r2SCAN run on Al2Pd3 [I4/mmm] finished: incompressibility = 169 GPa
RPBE run on Tm4S3(01-18) [R-3m] finished: energy of nitrogen adsorption with the revised Perdew–Burke–Ernzerhof (RPBE) functional = -2.74 eV
r2SCAN+rVV10 run on Mg3LaSb3 [P6_3/mmc] finished: magnetization M = 0.00 μB per atom
r2SCAN run on eta-carbide-type Pd2Zr4O(111) finished: γ_surf = 1.82 J/m²
HSE06 run on BiPr3O4Br4 [Pmm2] (remark: 4f levels left out) finished: computed energy band gap = 4.57 eV
r2SCAN+rVV10 run on InAuCa [Pnma] finished: volume per atom = 23.5 Å3/atom [experiment: volume = 23.72 Å³/atom (diffraction)]
r2SCAN+rVV10 run on Ge5TeSe4 [R3m], neutral vacant Ge site, Ge-rich regime finished: formation energy E_f = -0.36 eV
r2SCAN run on Pt7SnSi2 [I4/mmm], (001) surface finished: non-dissociative H2S adsorption energy with the r2SCAN functional = -0.94 eV
r2SCAN+rVV10, without spin-orbit coupling, over all directions run on luzonite AlGa3As4 [P-43m] finished: average electron effective mass = 0.12 m_e
r2SCAN run on CuNdS2 [P2_1/c] finished: G-modulus = 42 GPa, Young's modulus E = 108 GPa
r2SCAN+rVV10 run on TaCuS3 [Pnma] finished: density = 5.82 g/cc, E_compound − E_competing phases = -46 meV per atom, E_coh per atom = 5.26 eV atom⁻¹
r2SCAN+rVV10 run on SrSiN2 [P2_1/c] finished: volume per atom = 13.6 Å3/atom [experiment: volume = 13.81 Å³/atom (diffraction)]
HSE06+D3 run on CsBrF [I4/mmm] finished: magnetization M = 0.00 μB per atom
r2SCAN run on CrZr48Si15 [P1] (remark: the magnetic order is undecided) finished: magnetization M = 0.00 μB per atom
r2SCAN run on SrPd2Ga3 [Cmcm] finished: volume per atom = 19.2 Å3/atom
HSE06 run on Al7GaAg16B8O32 [I-4] finished: computed band gap including spin-orbit coupling = 2.33 eV, density = 6.12 g/cc, E_compound − E_competing phases = 67 meV per atom
r2SCAN run on WSn16Ca7O32 [P1] finished: G-modulus = 37 GPa, Young's modulus E = 96 GPa
r2SCAN run on wolframite-type magnesium molybdate finished: formation energy per atom = -2.48 eV atom⁻¹ [experiment: MgMoO4 (monoclinic, C2/m): formation enthalpy = -1400.4 kJ/mol (298 K)]
r2SCAN run on CaIr2O6 [P-31m] finished: incompressibility = 112 GPa
r2SCAN run on Ba2Sn3O8 [C2/m] finished: electronic part of the relative permittivity at the r²SCAN level = 3.53
r2SCAN+U, scaled to measurement run on ilmenite-type calcium stannate finished: r²SCAN+U emission energy E_em of Mn²⁺ = 2.23 eV
RPBE run on zinc-blende SnGe(110) finished: electron work function = 4.34 eV
r2SCAN+rVV10 run on Na2ZnS2 [Ibam] finished: density = 2.84 g/cc, E_compound − E_competing phases = 13 meV per atom, E_coh per atom = 3.19 eV atom⁻¹
r2SCAN+U run on V4CrFe3O16 [P2/m], neutral vacant Cr site, Cr-rich regime finished: formation energy E_f = 9.57 eV
HSE06 run on monoclinic barium bismuthate [C2/m] finished: computed direct gap E_g^dir = 1.77 eV
r2SCAN run on AlThGe [I4_1md] finished: incompressibility = 98 GPa
r2SCAN run on Cr5Si [P-3m1] finished: G-modulus = 114 GPa, Young's modulus E = 258 GPa
r2SCAN+U run on V6Fe4Ca3O24(001) [P-1] finished: γ_surf = 0.53 J/m²
r2SCAN run on OsLuTm [Pnma] finished: incompressibility = 103 GPa
r2SCAN+rVV10 run on CaCu5-type lanthanum pentanickel [P6/mmm] finished: magnetization M = 0.29 μB per atom
r2SCAN+rVV10 run on barium tantalum oxynitride [P4/mmm] finished: G-modulus = 140 GPa, Young's modulus E = 344 GPa
PBEsol run on hexagonal zirconium monoxide(11-20) finished: γ_surf = 1.74 J/m²